compound & symmetry & system & theory & remark & result & lab value \\
\hline
hexagonal BaMgOPo & P6$_{3}$mc & - & PBEsol+D3(BJ)-ATM+SOC & - & V/N 26.8 Å3/atom & - \\
NbNi & P21/m & - & r2SCAN & without LO-TO splitting & highest-frequency Γ mode without LO–TO splitting 253 cm-1 & - \\
rhombohedral IrPt & R$\bar{3}$m & on the lattice of IrRh & HISS+SOC & - & density of states N(E) averaged over approximately E$_{F}$ ± 0.2 eV 0.879 states/eV per atom; Fermi velocity averaged over the Fermi surface 5.891 10⁵ m/s & - \\
cubic O$_{4}$SrZn$_{3}$ & Pm$\bar{3}$m & - & HISS+SOC & - & calculated VBM–CBM gap 2.58 eV & - \\
Ag2LaAs2 & P-3m1 & - & SevenNet-l3i5 (machine-learned potential) & - & lowest optical-branch frequency at the BZ center (negative for an imaginary mode) 52.43 cm-1 & - \\
Mo5RuRhAl & Pmm2 & - & r2SCAN & - & room-temperature resistivity 59.3 μΩ·cm & - \\
tetragonal HfPd & P4/nmm & - & SOGGA & without LO-TO splitting & highest-frequency Γ mode without LO–TO splitting 162 cm-1 & - \\
Ti2HfGa5 & I4mm & on the lattice of Sc2HfGa5 & vdW-DF3-opt1 & - & density of states N(E) averaged over approximately E$_{F}$ ± 0.2 eV 0.604 states/eV per atom & - \\
tetragonal InMg$_{2}$NbRh$_{4}$ & P4/mmm & - & r2SCAN & - & calculated density 9.004 g/cm^3; mean NN distance 2.698 Å; lattice parameter a 4.369 Å; length of lattice vector c 6.453 Å; mean distance between the niobium site and the 8 closest atoms 2.680 Å & - \\
tetragonal NbO$_{6}$Pb$_{2}$Sc & P4/mmm & - & r²SCAN+rVV10 & - & V/N 13.3 Å3/atom & - \\
kesterite-type Cu$_{2}$S$_{4}$SnZn & - & +1.2% biaxial strain in the (001) plane & vdW-DF3-opt1 & - & V/N 19.8 Å3/atom & unstrained Cu2S4SnZn (I-4): volume 20.02 Å³/atom (293 K, diffraction) \\
trigonal ordered Cd$_{0.75}$Hg$_{0.25}$S$_{0.25}$Te$_{0.75}$ & P3m1 & - & HSE06 & - & E$_{f}$ -0.53 eV/atom & - \\